Simulation summary

We ran GGA-PBEsol on ilmenite-type LiNbO₃ (R3̄) (+2.25% strain applied along the [11̄00] axis) and found that its E_strain is 2.508 meV/atom and its uniaxial stress (tension positive) is 3.294 GPa.

When Na₂LiCu₃Si₆ (R32) is calculated with r²SCAN, the computed E_gap is 0.0 eV.

We ran rev-vdW-DF2 on TlH₂N (P2₁/m) ((001) in-plane biaxial strain of +1.5%) (remark: doubtful: a label or description may not fit the structure that was computed) and found that its hole effective mass (harmonic mean over directions) is 0.825 m₀, its E_strain is 0.225 meV/atom and its mean in-plane stress (negative in compression) is 0.444 GPa.

When ordered TiSe₁.₅Te₀.₅ (P3m1) is calculated with rev-vdW-DF2, the cell volume per atom is 23 Å3/atom.

We ran r²SCAN on La₄Zn₃ (R3̄) and found that its cell volume per atom is 27 Å3/atom.

We ran HSE06+D3 on CAsF₅N₂OSe₂ (P2₁/c) (constrained to the CAsF₅N₂OS₂ lattice) and found that its computed smallest direct gap is 3.284 eV.

When O (P4₂/mnm) is calculated with LDA+SOC, the magnetization M is 1.0 μ_B/atom.

We ran AM05 on AuCu (Pm3̄m) and found that its cell volume per atom is 14 Å3/atom. As measured, AuCu (P4/mmm) has a volume of 14.39 Å³/atom (diffraction).